Calculated properties

monoclinic Ga4Cr in C2/m, No. 12, (001)-plane biaxial strain: +1% by LDA => DOS within ~0.4 eV of EF 0.500 states/eV per atom, largest atomic spin magnetic moment 3.064 μB
WMoSe4 in P-6m2, +1.2% biaxial strain in the (0001) plane by GW (G0W0 from PBE) (remark: doubtful) => calculated VBM–CBM gap 1.20 eV; vs experimental value: Mo0.5W0.5Se2 (monolayer, P63/mmc): optical gap 1.57 eV (monolayer, 300 K, photoluminescence)
rhombohedral Ga4Se3S in R3m, No. 160 by r2SCAN => CBM effective mass 0.16 m₀
monoclinic MoNb3Si8 in P2/m, No. 10 by PET-OMAD-S (machine-learned potential) => formation enthalpy -0.56 eV atom⁻¹
B2 PtAl in Pm-3m by PBEsol => DOS within ~0.2 eV of EF 0.335 states/eV per atom
tetragonal Tl3AgNa4 in P-4m2, No. 115 by PET-OMAD-S (machine-learned potential) => mean atomic volume 24.2 A^3/atom
CrCo2Al in Fm-3m by PBEsol => lattice constant a 5.636 Å, D_calc 7.302 g cm⁻³, mean NN distance 2.441 Å, shortest Co nearest-neighbour distance 2.441 Å, d_max from Co to its first coordination shell 2.441 Å; vs experimental value: a = 5.73 Å (L21 full Heusler)
tetragonal RbBr3 in I4/mmm, No. 139 by PBEsol => DOS within ~0.2 eV of EF 1.157 states/eV per atom, mean Fermi velocity ⟨vF⟩ 3.121 10⁵ m/s